Calculated properties

## β-MoNi4, (1 0 1) face, Ni termination above Ni and Mo
r²SCAN results
WF: 4.7 eV

## ErZnTl (P63/mmc), (20-23) surface, ending in Zn over Er and Tl and, on the other side, ending in Zn over Tl
r²SCAN results
mean surface energy γ: 1.05 J/m^2
mean tensile surface stress τ (in-plane average): 0.8 N/m

## cinnabar-type mercury telluride
r²SCAN+rVV10 results
computed direct gap Eg,dir with spin-orbit coupling included: 0.70 eV
experimental value: HgTe (F-43m): band gap 0 eV (a semimetal, at an unstated temperature)

## HZO (Pc, monoclinic), W(Hf)–v(Hf) center, an ordered alloy
HSE06 results
remark: some electrons of W_Hf–v_Hf(-7) may be the host's own; W_Hf–v_Hf(-7) may not be converged; W_Hf–v_Hf can rearrange into a lower defect; a level of W_Hf–v_Hf may be missing
metastable transition level (-6/-7) above Ev: 5.30 eV
metastable transition level (-6/-7) below Ec: 0.29 eV

## LaAsTe (Pnma, orthorhombic), (0 0 1) face, LaTe termination above As, from the bulk band edges
HSE06 results
electron affinity: 3.7 eV

## Sc2TeSe2 (Immm, orthorhombic), N(Te) center
HSE06 results
acceptor level (0/-1) above Ev: 0.00 eV
acceptor level (0/-1) below Ec: 1.34 eV

## Sc2O2(SeO3) (P21/c), neutral Se vacancy, Se-rich
r²SCAN results
formation energy: 5.4 eV

## SrCuSn2 (Cmcm, orthorhombic), dilute-limit As incorporation
r²SCAN results
remark: it replaces Sn
enthalpy of solution at saturation: 0.60 eV
volume change: -9.6 Å³ per solute atom

## GdTixAl1−xO3 (x = 0.625) (Pnma, orthorhombic), random substitutional alloy
HSE06 results
computed VBM–CBM gap: 2.2 eV

## Ba3TiS5 (I4/mcm), (100) surface, ending in Ba over 2 S
r²SCAN+rVV10 results
specific surface energy: 0.6 J/m^2

## γ-titanium aluminide (P4/mmm, tetragonal), dilute-limit Ru incorporation
r²SCAN results
remark: it replaces Al
enthalpy of solution at saturation: 0.56 eV
volume change: -3.9 Å³ per solute atom

## CaF2 (Fm-3m), vacancy of Ca next to interstitial H
HSE06 results
binding energy (v(Ca) (q = -1) + H(i) (q = +1) -> (v(Ca)–H(i)) (q = 0), energy released on pairing): 1.83 eV
binding energy (v(Ca) (q = -2) + H(i) (q = +1) -> (v(Ca)–H(i)) (q = -1), energy released on pairing): 2.17 eV